{"formula": "B2 LaIn", "xc": "HSEsol+SOC", "volume per atom [Å3/atom]": 29.8}
{"formula": "FeCo2Ni9", "sg": "P4/mmm", "case": "at 4 GPa", "xc": "PBEsol", "volume per atom [Å3/atom]": 10.3}
{"formula": "gamma''-NbNi3", "case": "+2% [001] uniaxial strain", "experiment": "unstrained NbNi3 (I4/mmm): volume = 12.14 Å³/atom (diffraction)", "xc": "PET-OMat-S (machine-learned potential)", "volume per atom [Å3/atom]": 12.5}
{"formula": "YZn2Ga", "sg": "Cmcm", "xc": "r2SCAN", "volume per atom [Å3/atom]": 18.2}
{"formula": "ScZrP2", "sg": "R-3m", "case": "-2.4% [0001] uniaxial strain", "xc": "PBEsol", "volume per atom [Å3/atom]": 17.8}
{"formula": "Be8HfNb3", "sg": "Fmmm", "xc": "r2SCAN+SOC", "volume per atom [Å3/atom]": 11.9}
{"formula": "SnTeS4", "sg": "P2/m", "xc": "r2SCAN+D3(BJ)", "volume per atom [Å3/atom]": 23.8}
{"formula": "3R-AgInO2", "case": "(11-20)-plane biaxial strain: -3%", "experiment": "unstrained AgInO2 (R-3m): volume = 14.63 Å³/atom (diffraction)", "xc": "GAM", "volume per atom [Å3/atom]": 15.4}
{"formula": "Ni5Cu", "sg": "P-6m2", "case": "(0001)-plane biaxial strain: +0.75%", "xc": "r2SCAN", "volume per atom [Å3/atom]": 10.8}
{"formula": "θ-MnN", "sg": "I4/mmm", "xc": "r2SCAN", "volume per atom [Å3/atom]": 9.2}
{"formula": "As4S2TeSeCl4", "sg": "Cm", "xc": "PET-OMat-S+D3(BJ) (machine-learned potential)", "remark": "doubtful: it relaxed to a cell whose proportions differ from the given one's by over 8%", "volume per atom [Å3/atom]": 24.0}
{"formula": "YNi2Ge2", "sg": "I4/mmm", "xc": "vdW-DF-cx", "volume per atom [Å3/atom]": 15.9}